Simulation summary

Within r2SCAN meta-GGA, Zn3Ag (Cmmm) (remark: without LO-TO splitting) is found to have a highest optical phonon frequency at Γ of 198 cm^-1.
Mg2Si2P3Sb (C2) was studied in SevenNet-l3i5 (machine-learned potential), where its E_f equals -0.31 eV atom⁻¹.
Within DFT (PBEsol), Li6Cl2IBr3 (P1) is found to have a Hill-averaged shear modulus GH of 6.59 GPa, a Young's modulus E in the Hill approximation of 17.93 GPa, a maximum zone-centre vibrational frequency of the computational cell of 376.2 cm^-1, an energy relative to the composition-weighted average of Li3ClI2 and Li3ClBr2 in their Imm2 forms of 2.794 meV/atom, a Hill-averaged Poisson ratio of 0.359 and an isotropic aggregate VP of 3.300 km s⁻¹.
Within HSE06 hybrid DFT, CsRbSF6 (P3m1) is found to have a calculated band-gap energy of 5.68 eV.
RbZnSb (P-6m2) (on the lattice of RbZnAs) was studied in SCAN, where its calculated minimum direct band gap equals 0.901 eV.
Within RPA@r²SCAN, ZrAg2In (F-43m) is found to have an E_f of -0.09 eV atom⁻¹.
In2Al2Sb3As (R3m) was studied in PBEsol+SOC (remark: without LO-TO splitting), where its highest optical phonon frequency at Γ equals 345 cm^-1.
Within DFT (PBEsol), ordered ScTe0.5S0.5 (P63/mmc) (constrained to the Y2TeS lattice) is found to have an electronic density of states near the Fermi level (within about 0.2 eV) of 0.432 states/eV per atom.
KCuCl2 (I-42d) was studied in HSE06 hybrid DFT, where its crystal density equals 2.821 g/cc, its average nearest-neighbor distance equals 2.554 Å, its a equals 7.099 Å, its c-axis length equals 8.108 Å and its average nearest-neighbor distance at the 2-coordinate Cl site equals 2.364 Å.
MgI2 (R-3m) was studied in optPBE-vdW, where its min. optical phonon freq. at Γ (imag. as negative) equals 60.51 cm^-1.
RbKAuAs (P21/m) was studied in r2SCAN meta-GGA, where its calculated band-gap energy equals 1.22 eV.
Within MACE-MPA-0 (machine-learned potential), InAl4P4As (R3m) is found to have a C44 of 33.83 GPa, a Hill-averaged Poisson ratio of 0.304, a theoretical Vickers hardness (Hv, empirical model) of 5.948 GPa, an isotropic aggregate VP of 6.679 km s⁻¹, a transverse elastic wave velocity in the polycrystal of 3.541 km s⁻¹ and a Debye temperature (elastic) of 418.7 K.
CuNO3 (R-3c) was studied in MACE-MPA-0+D3(BJ) (machine-learned potential) (remark: without LO-TO splitting), where its highest optical phonon frequency at Γ equals 1185 cm^-1.
Within r2SCAN meta-GGA, WC-type VN (P-6m2) is found to have a C33 of 957.8 GPa, a C44 of 282.9 GPa, a maximum zone-centre vibrational frequency of the computational cell of 684.5 cm^-1, a Hill-averaged Poisson ratio of 0.191, an isotropic aggregate VP of 10.71 km s⁻¹ and a transverse elastic wave velocity in the polycrystal of 6.619 km s⁻¹. In experiments on VN (Fm-3m), the Poisson's ratio is 0.256 (film, VRH average of measured elastic constants).
Within PET-OMat-S (machine-learned potential), NbPtNi4 (F-43m) is found to have a Hill-averaged shear modulus GH of 108.7 GPa, a Young's modulus E in the Hill approximation of 280.8 GPa, a C11 of 354.9 GPa, a C12 of 159.5 GPa, a C44 of 116.7 GPa and a Hill-averaged Poisson ratio of 0.292.
Within WC, Ta2PtPd (Amm2) (constrained to the Zr2PtPd lattice) is found to have an electronic density of states near the Fermi level (within about 0.2 eV) of 1.270 states/eV per atom and a Fermi-surface average of vF of 2.286 10⁵ m/s.
Si (C2/m) (uniaxial ε_[100] = +2%, ε⊥ = 0) was studied in HSE12s, where its calculated band-gap energy equals 0.86 eV. When unstrained Si (diamond cubic, Fd-3m) is measured, the band gap is 1.1 eV.
AgAlS2 (P3m1) (-3% biaxial strain in the (0001) plane) was studied in DFT (PBEsol), where its calculated band-gap energy equals 1.56 eV. Experimentally, unstrained AgAlS2 (chalcopyrite, I-42d) has a band gap of 3.13 eV.
Within r²SCAN+D3(BJ), Mg2SeI2 (P-3m1) is found to have a calculated minimum direct band gap of 3.637 eV.
φ-AgIn2 (I4/mcm) (at 1 GPa) was studied in r2SCAN meta-GGA, where its (V − V0)/V0 equals -1.559 %.
Mg3CdTeS3 (R3m) (+0.5% [11-20] uniaxial strain) was studied in r2SCAN meta-GGA, where its strain energy per atom equals 0.100 meV/atom and its stress along the uniaxial loading direction (positive for tension) equals 0.247 GPa.
Within MACE-MPA-0 (machine-learned potential), BaSrZrS4 (P21/m) is found to have a min. optical phonon freq. at Γ (imag. as negative) of -69.17 cm^-1.
Within rigid-ion Morse (force field), Ca6SnO8 (Fm-3m) (at a pressure of 4.5 GPa) is found to have a mean atomic volume of 13.8 Å3/atom.
Si3C (R-3m) was studied in PET-OMat-S (machine-learned potential), where its min. optical phonon freq. at Γ (imag. as negative) equals 89.51 cm^-1.